{"compound": "PdHf2Cr", "space_group": "No. 225", "method": "LDA (VWN)", "remark": "doubtful", "average band velocity magnitude at EF [10⁵ m/s]": 2.377}
{"compound": "WZrSiGe3", "space_group": "C2", "method": "MS0", "remark": "doubtful: it includes the strain energy of another functional's geometry", "E_f [eV per atom]": -0.2}
{"compound": "Li2AuS2", "space_group": "No. 139", "method": "r²SCAN+D3(BJ)", "remark": "doubtful", "length of lattice vector c [angstrom]": 14.68}
{"compound": "ordered BaAgBiSe1.5S1.5", "space_group": "No. 6", "method": "PBEsol", "E_f [eV per atom]": -0.9}
{"compound": "AgAuGa2Te8", "space_group": "P-1", "method": "EV93", "average DOS within approximately ±0.4 eV of the Fermi level [states/eV per atom]": 0.500}
{"compound": "VW3S6Se2", "space_group": "No. 156", "method": "r2SCAN", "remark": "doubtful: it includes the strain energy of another functional's geometry", "E_f [eV per atom]": -0.9}
{"compound": "W2CoB2", "space_group": "P4/mbm", "method": "SevenNet-0 (machine-learned potential)", "volume [Å3/atom]": 10, "expt.": "W2CoB2 (Immm): volume = 10.26 Å³/atom (diffraction)"}
{"compound": "Pb3Sn3STe5", "space_group": "No. 8", "method": "HSE06", "calculated E_gap [eV]": 0.6}
{"compound": "AlPd3", "space_group": "No. 65", "method": "HSE03", "calculated E_gap [eV]": 0.0}
{"compound": "SrCaFeGeO6", "space_group": "F-43m", "method": "BEEF-vdW", "average DOS within approximately ±0.2 eV of the Fermi level [states/eV per atom]": 0.184, "near-EF spin polarization [%]": 78.64, "largest local spin magnetic moment μ_spin [μB]": 3.214}
{"compound": "SnAlZnSc", "space_group": "No. 47", "method": "r2SCAN", "polycrystalline shear wave velocity [km s⁻¹]": 2.825, "Debye characteristic temperature from elastic data [K]": 352.8}
{"compound": "Cd2MgSeTe2", "space_group": "No. 71", "method": "PBEsol", "volume [Å3/atom]": 25}
{"compound": "C5H5N3Te", "space_group": "No. 2", "method": "rVV10", "electron effective mass m* [mₑ]": 1.29}
{"compound": "VCrCl4I2", "space_group": "C2/m", "method": "HSE06", "remark": "not the ground state", "largest local spin magnetic moment μ_spin [μB]": 2.948}
{"compound": "C6H4BrNO", "space_group": "No. 4", "system": "at a pressure of 2 GPa", "method": "HSE06+D3", "calculated E_gap [eV]": 2.6}
{"compound": "PtSn3S7Te", "space_group": "No. 160", "system": "+3% [0001] uniaxial strain, lateral dimensions fixed", "method": "HLE17", "remark": "doubtful", "electron effective mass m* [mₑ]": 0.63}
{"compound": "NbBi2LiO6", "space_group": "No. 146", "system": "R3 chemical order, 50% hetero-pairs", "method": "PBEsol", "ρ_calc [g/cm3]": 7.896, "nearest-neighbor distance averaged over all atoms [angstrom]": 2.024, "a [angstrom]": 5.665, "length of lattice vector c [angstrom]": 27.87}
{"compound": "Pt2YGe2", "space_group": "No. 129", "method": "PBEsol", "E_f [eV per atom]": -0.9}
{"compound": "NbTaFeO6", "space_group": "No. 8", "system": "up-up-down spin configuration", "method": "r2SCAN", "net magnetization [μB/atom]": 0.1}
{"compound": "Hf2NbIn", "space_group": "Cmcm", "method": "r2SCAN", "Debye characteristic temperature from elastic data [K]": 255.4}
{"compound": "NbCu3Se3Te", "space_group": "No. 160", "method": "PET-OMat-S+D3(BJ) (machine-learned potential)", "lowest ω_opt(Γ) (< 0 if imaginary) [cm-1]": 68.15}
{"compound": "NbHf3O8", "space_group": "No. 115", "system": "-0.75% equibiaxial strain in (001)", "method": "MS2", "elastic strain energy [meV per atom]": 2.653, "avg. in-plane stress (+ = tension) [GPa]": -4.732}
{"compound": "SiO2", "space_group": "Fd-3m", "system": "+1.5% uniaxial strain along [111]", "method": "non-SCC DFTB (tight binding)", "volume [Å3/atom]": 16, "expt.": "unstrained SiO2 (Fd-3m): volume = 15.04 Å³/atom (diffraction)"}
{"compound": "LuNbO4", "space_group": "P2/c", "method": "r2SCAN", "E_f [eV per atom]": -3.5}
{"compound": "Ag4HfSc3", "space_group": "No. 139", "system": "I4/mmm chemical order, 50% hetero-pairs", "method": "HSE06", "calculated E_gap [eV]": 0.0}
{"compound": "ordered Cd0.4Zn0.6Se", "space_group": "No. 119", "method": "PBEsol", "volume [Å3/atom]": 25}
{"compound": "Mg2CuInS4", "space_group": "I-42m", "method": "PBEsol", "Hill shear modulus [GPa]": 20.99, "polycrystalline Young's modulus (Hill) [GPa]": 56.94, "single-crystal elastic constant C11 [GPa]": 81.72, "single-crystal elastic constant C12 [GPa]": 59.78, "single-crystal elastic constant C13 [GPa]": 57.54}
{"compound": "HfZrNb4Mo2C6", "space_group": "Pm", "method": "PBEsol", "E_f [eV per atom]": -0.5}
{"compound": "Al2GaP3", "space_group": "No. 156", "system": "-0.8% uniaxial deformation along [0001]", "method": "MACE-MPA-0 (machine-learned potential)", "elastic strain energy [meV per atom]": 0.604, "uniaxial stress (tension positive) [GPa]": -1.158}
{"compound": "Ba3Sr3Ir3Al2Ga", "space_group": "Cm", "system": "-1.6% uniaxial strain along [010]", "method": "r2SCAN", "average DOS within approximately ±0.4 eV of the Fermi level [states/eV per atom]": 0.760, "elastic strain energy [meV per atom]": 1.286, "uniaxial stress (tension positive) [GPa]": -0.729}
{"compound": "C18H10Cl2O2S2", "space_group": "No. 2", "system": "at a pressure of 8 GPa", "method": "rVV10", "volume [Å3/atom]": 9, "expt.": "C18H10Cl2O2S2 (P-1) at ambient pressure: volume = 11.20 Å³/atom (130 K, diffraction)"}
{"compound": "RbNaMnH6", "space_group": "F-43m", "method": "MACE-MPA-0 (machine-learned potential)", "lowest ω_opt(Γ) (< 0 if imaginary) [cm-1]": -324.2}